| Compound | Space group | System | Method | Remark | Highest-frequency Γ mode without LO–TO splitting [cm^-1] | expt. |
|---|---|---|---|---|---|---|
| Lu₂O | No. 164 | - | PBEsol | without LO-TO splitting | 320 | - |
| In₂GaP₂As | No. 8 | - | PET-MAD-S 1.6 (machine-learned potential) | without LO-TO splitting | 345 | - |
| HgCdSeTe | P3m1 | - | SevenNet-0 (machine-learned potential) | without LO-TO splitting | 153 | - |
| Ir₅Pt | No. 123 | - | MACE-MPA-0 (machine-learned potential) | without LO-TO splitting | 173 | - |
| LaNiAl | C2/m | - | SevenNet-l3i5 (machine-learned potential) | without LO-TO splitting | 316 | - |
| Sr₂PbH₈ | No. 12 | - | MACE-MPA-0 (machine-learned potential) | without LO-TO splitting | 1517 | - |
| Ta2Pt3 | Cmcm | - | PET-MAD-S 1.6 (machine-learned potential) | without LO-TO splitting | 175 | - |
| TaIrCuIn | No. 216 | - | optPBE-vdW | without LO-TO splitting | 171 | - |
| C5H9NO3S | P1 | at 3 GPa | PET-OMat-S+D3(BJ) (machine-learned potential) | without LO-TO splitting | 3322 | C5H9NO3S (P1) at ambient pressure: highest zone-centre phonon 3390 cm⁻¹ (FTIR) |
| YCuTe2 | C2/m | - | PET-OMAD-S (machine-learned potential) | without LO-TO splitting | 184 | - |
| Ag₂AlH₅ | No. 123 | - | PBEsol | without LO-TO splitting | 2652 | - |
| Ti₂WFe₃ | No. 123 | - | MACE-MPA-0 (machine-learned potential) | without LO-TO splitting | 307 | - |
| NiCu2In3 | P3m1 | - | SevenNet-l3i5 (machine-learned potential) | without LO-TO splitting | 235 | - |
| Ta8Ru3Mg | P4/mmm | - | PBEsol | without LO-TO splitting | 293 | - |
| Mo2AsN | Pmm2 | - | MACE-MPA-0 (machine-learned potential) | without LO-TO splitting | 549 | - |
| ScMnSi | No. 129 | - | r²SCAN | without LO-TO splitting | 364 | - |
| Ag₅Sn₂ | No. 123 | - | HSE06 | without LO-TO splitting | 147 | - |
| cesium monouranate | No. 65 | - | r²SCAN | without LO-TO splitting | 693 | - |
| NbMoN₂ | No. 187 | - | optB88-vdW | without LO-TO splitting | 563 | - |
| hexagonal lanthanum oxysulphide | - | biaxially strained by +4.5% in the (0001) plane, cell otherwise fixed | r²SCAN | without LO-TO splitting | 416 | - |
| BaHSeBr | No. 186 | - | PBEsol | without LO-TO splitting | 2350 | - |
| WMo₂Ni | No. 123 | - | MACE-MPA-0 (machine-learned potential) | without LO-TO splitting | 195 | - |
| Ag₂Ni₅ | No. 139 | - | PET-OMat-S (machine-learned potential) | without LO-TO splitting | 262 | - |
| Ga7N2P5 | I-4m2 | - | PET-OMat-S (machine-learned potential) | without LO-TO splitting | 488 | - |
| ordered CdPbSb₀.₅P₀.₅As | No. 1 | - | PET-OMAD-S (machine-learned potential) | without LO-TO splitting | 283 | - |
| InSiGe2C3N | Pm | - | PBEsol | without LO-TO splitting | 788 | - |
| LuFe₂CoC | No. 123 | - | SevenNet-l3i5 (machine-learned potential) | without LO-TO splitting | 443 | - |
| HfCo₄Zn₂Ge | No. 123 | - | PBEsol | without LO-TO splitting | 290 | - |
| ZnTaNbSb₃ | No. 24 | - | PET-OMat-S (machine-learned potential) | without LO-TO splitting | 241 | - |
| C10H24N2NiO6 | C2 | at 3 GPa | rVV10 | without LO-TO splitting | 3459 | - |
| Li₃PuO₄ | No. 139 | - | SevenNet-0 (machine-learned potential) | without LO-TO splitting | 670 | - |
| Mn2Fe3Ni3 | R-3m | - | PET-OMat-S (machine-learned potential) | without LO-TO splitting | 303 | - |